Calculations on trigonal In₂GaP₃ in #156 (+1% (0001) biaxial strain) with GFN1-xTB (tight binding) yield a V/N of 25.2 Å³/atom. With SevenNet-0 (machine-learned potential), we obtain for cubic AlB₃N₄ in #215 (ε_[111] = +1.5%, uniaxial) a V/N of 7.1 Å³/atom. With PET-OMAD-S (machine-learned potential), we obtain for hexagonal Pt₂Si₃ in #194 a V/N of 15.8 Å³/atom. Calculations on hexagonal Mo₃Ni₃Ge₂Si in #174 with DFT-LDA yield a V/N of 12.8 Å³/atom. With r2SCAN meta-GGA, we obtain for orthorhombic CoAs₂ in #58 a V/N of 15.3 Å³/atom. Experimentally, CoAs2 (P21/c) has a volume of 15.42 Å³/atom (diffraction). With DFT (PBE), we obtain for hexagonal NbMnSi in #189 a V/N of 13.8 Å³/atom. Experiment gives NbMnSi (P-62m) a volume of 14.07 Å³/atom (diffraction). With DFT (PBEsol), we obtain for tetragonal TaWIr₂ in #123 a V/N of 15.2 Å³/atom. With DFT-LDA, we obtain for trigonal GeBi₂Sb₂S₇ in #164 a V/N of 22.8 Å³/atom. Calculations on tetragonal Mg₂SSe in #115 (-1% (001) biaxial strain) with r²SCAN+rVV10 yield a V/N of 24.0 Å³/atom. Calculations on vacancy-ordered double perovskite Cs₂TeCl₆ (+1% (001) biaxial strain) with DFT (PBEsol) yield a V/N of 31.8 Å³/atom. In experiments on unstrained Cs2TeCl6 (Fm-3m), the volume is 31.65 Å³/atom (diffraction). Calculations on SiSn in Pmm2 with GFN1-xTB (tight binding) yield a V/N of 26.4 Å³/atom. Calculations on monoclinic V₃Nb₃CN₅ in #8 with DFT (PBEsol) yield a V/N of 9.5 Å³/atom. With PET-OMAD-S+D3(BJ) (machine-learned potential), we obtain for rutile HfO2 in P42/mnm (+1.2% uniaxial strain along [100]) a V/N of 12.2 Å³/atom. Experimentally, unstrained HfO2 (P21/c) has a volume of 11.53 Å³/atom (diffraction). Calculations on rhombohedral La₂FeAlO₆ in #148 (+1% (0001) biaxial strain) with MACE-MPA-0 (machine-learned potential) yield a V/N of 12.0 Å³/atom. Calculations on tetragonal Sn₄SeTe₃ in #123 with DFT (PBEsol) yield a V/N of 29.9 Å³/atom. Calculations on tetragonal Ba₂TiVO₆ in #123 with r2SCAN meta-GGA yield a V/N of 12.5 Å³/atom.